CsRbAu2 in Fm-3m by DFT (PBE) → incompressibility 11 GPa
Ni2PCl in P3m1 by PET-OMat-S (machine-learned potential) → incompressibility 67 GPa
GePtZr in F-43m, #216 by DFT (PBE) → incompressibility 145 GPa
Al<sub>2</sub>As<sub>2</sub>GaSb in P3m1, #156 by DFT (PBE) → incompressibility 57 GPa
Y2GaAl3N6 in P3m1 by PET-OMAD-S+D3(BJ) (machine-learned potential) → incompressibility 210 GPa
rutile HfO<sub>2</sub> by DFT (PBE) → incompressibility 207 GPa; vs expt.: HfO2 (PbCl2 type, Pnma): bulk modulus = 340 GPa
Cl<sub>4</sub>HfI<sub>4</sub>Zr in P2, #3 by SevenNet-l3i5+D3(BJ) (machine-learned potential) → incompressibility 10 GPa
KNaH2S2 in Pm by DFT (PBE) → incompressibility 10 GPa
hexagonal Si<sub>2</sub>W in P6<sub>2</sub>22, #180 by DFT-LDA → incompressibility 246 GPa; vs expt.: Si2W (I4/mmm): bulk modulus = 222 GPa
AuPt in P-6m2, #187 by EAM (force field) → incompressibility 210 GPa
BaO<sub>6</sub>SrZr<sub>2</sub> in P4/mmm, #123 by DFT (PBEsol) → incompressibility 163 GPa
bcc Mo by DFT (PBEsol) → incompressibility 278 GPa; vs expt.: bulk modulus = 272.5 GPa (298 K, isothermal)
C<sub>2</sub>HfSi in R3m, #160 by PET-OMat-S (machine-learned potential) → incompressibility 160 GPa
CrTi2VC4 in C2/m by MACE-MPA-0 (machine-learned potential) → incompressibility 289 GPa
HfZrH4 in Fd-3m by PET-MAD-S 1.6 (machine-learned potential) → incompressibility 105 GPa
NbP in I4<sub>1</sub>md, #109 by DFT (PBEsol) → incompressibility 203 GPa; vs expt.: bulk modulus = 207 GPa (synchrotron XRD in a diamond anvil cell)
Ir<sub>3</sub>Pt in Pm-3m, #221 by r2SCAN meta-GGA → incompressibility 350 GPa
GeNi<sub>5</sub>PdSi<sub>5</sub> in Pmm2, #25 by MACE-MPA-0 (machine-learned potential) (remark: doubtful) → incompressibility 161 GPa
RuNiSi2 in P4/mmm by DFT (PBEsol) → incompressibility 239 GPa
ordered GaSb<sub>0.8</sub>As<sub>0.2</sub> in R3m, #160 by PET-OMat-S (machine-learned potential) → incompressibility 46 GPa
GeSi<sub>2</sub> in P-3m1, #164 by PET-OMAD-S (machine-learned potential) → incompressibility 80 GPa
Ba<sub>2</sub>O<sub>6</sub>TaTi in P4/mmm, #123 by MACE-MPA-0 (machine-learned potential) → incompressibility 148 GPa
AlF<sub>3</sub> in Pm-3m, #221 by PET-OMAD-S (machine-learned potential) → incompressibility 127 GPa; vs expt.: AlF3 (R-3c): bulk modulus = 53.06 GPa (powder, 295 K, diamond-anvil X-ray diffraction)
Cd<sub>4</sub>SSe<sub>2</sub>Te in Pm, #6 by Stillinger-Weber (force field) → incompressibility 52 GPa